DFT results

Q: What does MACE-MPA-0+D3(BJ) (machine-learned potential) give for monoclinic RhTiCl₆ [C2]?
A: The volume is 23.0 Å³/atom.

Q: What does PBE+D3(BJ) give for monoclinic MoSeTe [Cm]?
A: The volume is 21.9 Å³/atom.

Task: estimate the PBEsol result for trigonal Mg₃STe₂ [P-3m1].
Answer: volume 22.8 Å³/atom

Q: What does PET-OMat-S (machine-learned potential) give for W2GeSi3 [Amm2]?
A: The volume is 14.1 Å³/atom.

Task: estimate the MEAM (force field) result for Al.
Answer: volume 16.5 Å³/atom
Experiment gives it a volume of 16.60 Å³/atom (diffraction).

Q: What does PBEsol give for rock-salt ZnO?
A: The volume is 9.8 Å³/atom.
Experimentally, ZnO (P63mc) has a volume of 11.90 Å³/atom (293 K, diffraction).

Task: estimate the PBE result for tetragonal ordered SrHf₀.₅Ti₀.₅O₃ [I4/m].
Answer: volume 13.0 Å³/atom

Task: estimate the PBE+D3(BJ) result for PbO [Pmn21].
Answer: volume 19.0 Å³/atom
Experiment gives PbO (P4/nmm) a volume of 19.64 Å³/atom (2 K, diffraction).

Task: estimate the PET-MAD-S 1.6 (machine-learned potential) result for orthorhombic SnCu₃ [Pmmn].
Answer: volume 14.0 Å³/atom
As measured, it has a volume of 14.05 Å³/atom (diffraction).

Task: estimate the PBE+D3(BJ) result for triclinic Nb₃Se₂S₄ [P1].
Answer: volume 19.4 Å³/atom

Task: estimate the MACE-MPA-0+D3(BJ) (machine-learned potential) result for trigonal ordered Mg₀.₅Cd₀.₂₅Zn₀.₂₅O [P3m1].
Answer: volume 13.0 Å³/atom

Q: What does SevenNet-l3i5 (machine-learned potential) give for orthorhombic AlMo₃ [Immm]?
A: The volume is 15.6 Å³/atom.

Task: estimate the PET-OMat-S+D3(BJ) (machine-learned potential) result for triclinic ordered Hg₀.₂₅Mg₀.₇₅S₀.₅Se₀.₅ [P1].
Answer: volume 24.8 Å³/atom

Task: estimate the PET-MAD-S 1.6 (machine-learned potential) result for TiVGe2Si2 [F222].
Answer: volume 14.1 Å³/atom

Task: estimate the PBE+D3(BJ) result for rhombohedral Bi₂Te₃ [R-3m].
Answer: volume 33.6 Å³/atom
In the lab, it shows a volume of 33.87 Å³/atom (diffraction).

Task: estimate the PBEsol result for eta2-CuAl [C2/m].
Answer: volume 13.6 Å³/atom
As measured, it has a volume of 14.03 Å³/atom (diffraction).